crystal & symmetry & method & average volume per atom [Å³ per atom] & measured \\
\hline
LuBiB$_{2}$O$_{6}$ & #148 & DFT-r2SCAN & 12.1 & - \\
Zr$_{2}$ScN$_{3}$ & #139 & DFT-r2SCAN & 11.8 & - \\
TiTaH3 & Pmm2 & DFT-r2SCAN & 8.4 & - \\
Y2MgCd2 & I4/mmm & DFT-PBE & 25.6 & - \\
SnAc$_{2}$Tl$_{2}$Te$_{5}$ & #8 & r2SCAN+rVV10 & 38.0 & - \\
Mg$_{2}$BC & #194 & r2SCAN+rVV10 & 11.4 & - \\
CaYAlO4 & I4mm & DFT-r2SCAN & 11.2 & - \\
Ti$_{2}$COF & #156 & r2SCAN+rVV10 & 10.9 & - \\
Be$_{2}$Li$_{3}$Si$_{2}$ & #166 & DFT-r2SCAN & 13.4 & - \\
HfSrAs$_{2}$ & #166 & DFT-HSE06 & 24.6 & - \\
HgCu$_{2}$Zr & #225 & r2SCAN+rVV10 & 15.8 & - \\
RbTeO$_{2}$F & #11 & DFT-r2SCAN & 21.7 & - \\
cubic SnCsCl$_{3}$ & #221 & DFT-r2SCAN & 34.5 & volume 33.35 Å³/atom (diffraction) \\
Rb$_{2}$GeSe$_{3}$ & #12 & DFT-r2SCAN & 34.9 & volume 33.99 Å³/atom (diffraction) \\
U4PdGa12 & Im-3m & DFT-r2SCAN & 18.8 & - \\
LaPbSbO$_{6}$ & #149 & DFT-HSE06 & 14.8 & - \\
Ir$_{2}$LiSb & #225 & DFT-r2SCAN & 14.6 & - \\
Al$_{3}$Au$_{2}$IrHf$_{3}$ & #189 & DFT-r2SCAN & 17.7 & - \\
Ba$_{2}$CaNbO$_{6}$H & #8 & DFT-r2SCAN & 14.3 & - \\
ordered K$_{1.5}$Na$_{0.5}$S$_{2}$O$_{3}$ & #164 & DFT-HSE06 & 20.4 & - \\
Pa$_{2}$C$_{2}$S & #164 & DFT-r2SCAN & 18.0 & - \\
ZnCa$_{2}$H$_{2}$ & #139 & r2SCAN+rVV10 & 17.7 & - \\
Bi$_{2}$AuNa$_{5}$ & #187 & r2SCAN+rVV10 & 27.6 & - \\
Na$_{2}$KBN$_{2}$ & #139 & DFT-r2SCAN & 15.2 & - \\